DFT results

formula, symmetry, system, functional, remark, result, measured
GaAlPAs, R3m, under uniaxial strain of -1% in the [0001] direction, DFT-PBEsol, without LO-TO splitting, highest Γ-point phonon frequency 430 cm^-1, -
GaClBrI, P21/m, -, HSE06+D3, -, theoretical energy gap 4.22 eV, -
AlN, F-43m, -, hybrid DFT (HSE06), -, volume 10.4 Å^3/atom, AlN (P63mc): volume 10.43 Å³/atom (diffraction)
Hg3ZnTe4, Pm, -1.2% uniaxial strain along [100], DFT (r2SCAN), -, distance from Te to its farthest first-shell neighbor 2.866 Å; mean strain normal to the load axis 0.310 %, -
BeOsSn, I4mm, -, DFT-PBEsol, -, volume 14.2 Å^3/atom, -
HfP2 (hafnium diphosphide), P4/nmm, -, SevenNet-l3i5 (machine-learned potential), -, lowest zone-center optical phonon frequency (negative if imaginary) -160.3 cm^-1, -
Cs2SrZnI2Br4, I4/mmm, -, optB88-vdW+U+SOC, -, "theoretical direct gap Eg,dir 2.182 eV", -
HfZrCu, P4/mmm, lattice fixed to that of HfTiCu, DFT-PBEsol, -, D(E) averaged from about 0.2 eV below to about 0.2 eV above EF 0.512 states/eV per atom; ħω_p (directional average) 4.184 eV; unscreened plasma energy in the basal plane 4.348 eV; c-axis Drude plasma frequency 3.836 eV; orientation-averaged ρλ product 14.41 10⁻¹⁶ Ω m²; ρ0λ within the basal plane 12.81 10⁻¹⁶ Ω m², -